Simulation summary

B₂CrRh₂Ti (No. 189); DFT-r2SCAN; incompressibility: 235 GPa
Tm2SiO5 (P21/c); DFT-r2SCAN; cell volume per atom: 12.1 Å³ per atom; vs experiment: volume = 12.20 Å³/atom (diffraction)
Sc5Ge3 (P63/mcm); isotropic Eliashberg theory in r²SCAN; isotropic Eliashberg Tc (r2SCAN, SOC-corrected where applicable): 0.0 K
Te₅TlY₅ (No. 8), temperature: 300; Boltzmann equation in r²SCAN; mean relative phonon linewidth at 300 K (r2SCAN): 0.8 %; wave-like tunneling fraction of the lattice thermal conductivity at 300 K from the Boltzmann transport equation with r2SCAN: 3.31 %
CPtZr₃ (No. 63), (130) surface; DFT-r2SCAN; surface energy: 1.80 J/m²
Hf₃O₈Zr (No. 121), (114) surface; DFT-r2SCAN; surface energy: 1.33 J/m²
MoNb₂ (No. 139); r²SCAN+rVV10, from the optical spectrum; intraband plasma frequency: 7.54 eV
Nb₅Si₃ (No. 140); DFT-r2SCAN; current spin polarization P (majority minus minority): 0.00 %; lowest Drude plasma frequency in any crystal direction: 2.84 eV; plasma frequency maximized over polarization directions: 3.07 eV; ρλ figure of merit: 20.3 10⁻¹⁶ Ω m²; ρ0λ along the optimal transport axis: 19.0 10⁻¹⁶ Ω m²; product of bulk resistivity and mean free path along the least favourable axis: 23.4 10⁻¹⁶ Ω m²
As₂Ba₃O₈ (No. 166); DFT-HSE06; highest principal lattice thermal conductivity at 300 K from the Peierls–Boltzmann equation with the HSE06 hybrid functional: 1.16 W/(m K)
Ca₂Ge₂In (No. 127); DFT-r2SCAN; magnetic moment: 0.00 μB/atom
STeZn₂ (No. 122), (103) surface; r²SCAN+rVV10; surface energy: 0.65 J/m²
CaFe2O4-type BaGd₂O₄; Boltzmann equation in r²SCAN; wave-like tunneling fraction of the lattice thermal conductivity at 300 K from the Boltzmann transport equation with r2SCAN: 8.60 %; mean phonon Γ/ω at 300 K (r2SCAN BTE): 2.63 %
MgPd5Te (P4/mmm), (001) surface; DFT-r2SCAN; surface energy: 1.04 J/m²
LaO₄Sb (No. 14); DD-RSH-CAM with spin-orbit coupling; calculated DD-RSH-CAM minimum direct gap minus fundamental gap: 0.02 eV
O₂₅PTa₉ (No. 82); r²SCAN with independent particles and HSE06's gap; Abbe number: 28.4; polarization anisotropy of the absorption onset: 0.26 eV; electronic contribution to the relative permittivity at the independent-particle level: 4.15; photovoltaic efficiency limit for an absorber thickness of 500 nm: 0.0 %; abs. coeff. (589 nm): 0.00 per μm
2H-LiNbSe₂; AMSET without the carriers' screening of phonons (r²SCAN's bands fitted to HSE06's, with spin-orbit coupling); μh (AMSET, 600 K): 72 cm²/Vs; AMSET power factor S²σ at optimal hole doping at 600 K: 19.4 μW/(cm K²); S (AMSET, p = 10¹⁹ cm⁻³, T = 600 K): 318 μV/K; figure of merit zT at 600 K and optimal hole doping, using an assumed value of κl: 0.59; hole drift mobility along the second-best axis at T = 600 K from AMSET: 76 cm²/Vs; inverse hole lifetime due to polar phonons in the impurity-free crystal at 600 K: 38.1 per ps